Calculated properties

Formula; Space group; System; Theory; Result; experiment
CuCdAlS3; C2221; (110) surface; DFT-r2SCAN; ionization potential (IP) 5.3 eV; -
K2NiF4-type calcium orthogermanate; I4/mmm, #139; -; r2SCAN0; V/N 11 A^3/atom; Ca2GeO4 (Pnma): volume 14.46 Å³/atom (295 K, diffraction)
MoMn3B4; Pm, #6; -; DFT-r2SCAN; "ρ 6.97 g/cm3; energy relative to competing phases 24 meV per atom; cohesive energy E_c 5.47 eV atom⁻¹; density of states at the Fermi level 0.24 per eV per atom"; -
eta carbide (Fe2C); -; -; r2SCAN+rVV10; net magnetic moment μ 1.3 μ_B/atom; Fe2C (ε): saturation moment per atom 1.15 μB